Computed values

r²SCAN+D3(BJ)-ATM+SOC gives a nanosheet of HfZrS2Te2 in Cm (thickness 1 layer) a cleavage energy of 0.27 J/m².
r2SCAN meta-GGA predicts that a (100)-oriented Mg2Cd2HgTe5 surface in Imm2 (slab thickness = 9.2 Å) has an ionisation energy of 5.72 eV.
r²SCAN+D3(BJ) gives the neutral Ga vacancy (V_Ga) (site 7 of 8) in a sheet of Ga4Te2SeS (32 atoms per supercell) (remark: doubtful) a computed largest energy gap near the Fermi level of 0.445 eV.
HSE06 hybrid DFT gives the (110) surface of ZrPd4Zn5 in P4/mmm (6.5 Å film) (remark: doubtful) a density of states N(E) averaged over approximately EF ± 0.2 eV of 0.282 states/eV per atom.
DFT-LDA predicts that YTaN2O in Ima2 has a computed energy gap of 1.02 eV. Measurements on YTaN2O (alloy, Pnma) find a band gap of 2.1 eV (diffuse reflectance).
HSE06 hybrid DFT gives substitutional Bi on the Al site (site 4 of 7) in monoclinic MoAl4 in Cm, #8 (1 of 24 replaced) a density of states N(E) averaged over approximately EF ± 0.4 eV of 0.109 states/eV per atom.
HSE06 hybrid DFT predicts that Hf2Cu2Ga in P4/mbm has a density of states N(E) averaged over approximately EF ± 0.4 eV of 0.437 states/eV per atom.
HSE06 hybrid DFT predicts that a (11-20)-oriented Li2BaSrSb2 surface in P-3m1 (slab thickness = 9.7 Å) has an electron affinity of 2.12 eV.
HSE06 hybrid DFT gives the (100) surface of GaS in Pnnm (10.4 Å film) a computed lowest direct band-gap energy E_dir of 2.523 eV. In experiments on bulk GaS (P63/mmc), the smallest direct gap is 3.05 eV.
HSE06 hybrid DFT gives MnRu7Si4 in Cc (large pair separation) a density of states N(E) averaged over approximately EF ± 0.4 eV of 0.403 states/eV per atom, a spin polarization P close to the Fermi level of 3.61 %, a total spin moment per cell of 7.105 μ_B and a maximum site-projected spin moment of 3.771 μ_B.
r2SCAN meta-GGA gives Fe4CoAl2 in R-3m a computed energy gap of 0.00 eV.
HSE06 hybrid DFT gives a neutral Ga antisite on the Ge site (Ga_Ge) in La3Ga3Ge in Imm2 (35 atoms per supercell) a density of states N(E) averaged over approximately EF ± 0.4 eV of 0.563 states/eV per atom.
OFR2 gives an In-for-Si substitution (In_Si) in Au2Si in Fm-3m (site fraction 1/16) a density of states N(E) averaged over approximately EF ± 0.4 eV of 0.368 states/eV per atom.
HSE06+D3(BJ) gives In4Ga4Se7Te in P1 a computed largest energy gap near the Fermi level of 1.206 eV and a computed energy gap between occupied and unoccupied states of 1.206 eV.
DFT-LDA predicts that CoZnSn in Ama2 has a density of states N(E) averaged over approximately EF ± 0.2 eV of 0.583 states/eV per atom.
DFT (PBEsol) predicts that a neutral Pd antisite on the Au site (Pd_Au) in Pd4Au in Immm (35 atoms per supercell) has a density of states N(E) averaged over approximately EF ± 0.4 eV of 1.582 states/eV per atom.
HSE06 hybrid DFT predicts that a (100) thin film of NbPd8 (~8 Å thick ({110} of the parent cubic lattice), outermost Pd replaced by Ag) has a density of states N(E) averaged over approximately EF ± 0.2 eV of 0.326 states/eV per atom.
DFT (PBEsol) gives a neutral Sb vacancy (next to 3 Cu) in Ba2PtCuSb2 in P-6m2 (24-atom cell, from the pure elements) (remark: doubtful) an E_f of 2.91 eV.
PET-OMat-S (machine-learned potential) predicts that a Ca-for-Sr substitution (Ca_Sr) in Sr2H3NO6 in P-62m (site fraction 1/4) has an energy of substitution of 0.14 eV.
r2SCAN meta-GGA gives BaPd5 in P6/mmm a density of states N(E) averaged over approximately EF ± 0.4 eV of 0.826 states/eV per atom.
r²SCAN-L gives a neutral Nb-on-Ge antisite in ZrNbCGe in P-3m1 (32-atom cell) a density of states N(E) averaged over approximately EF ± 0.4 eV of 0.455 states/eV per atom.
DFT-LDA predicts that WMoSe4 in P-6m2 has a computed largest energy gap near the Fermi level of 0.905 eV and a computed energy gap between occupied and unoccupied states of 0.905 eV. When Mo0.5W0.5Se2 (monolayer, P63/mmc) is measured, the optical gap is 1.65 eV (monolayer, 12 K, photoluminescence).
r2SCAN meta-GGA gives Au substituting for Rh in ZrRh3B in Pm-3m (1 in 24) a computed energy gap between occupied and unoccupied states of 0.000 eV.
MACE-MPA-0 (machine-learned potential) gives InSnBr3 in R-3 a frequency of the lowest Γ-point optical mode (negative values denote imaginary frequencies) of 28.31 cm⁻¹.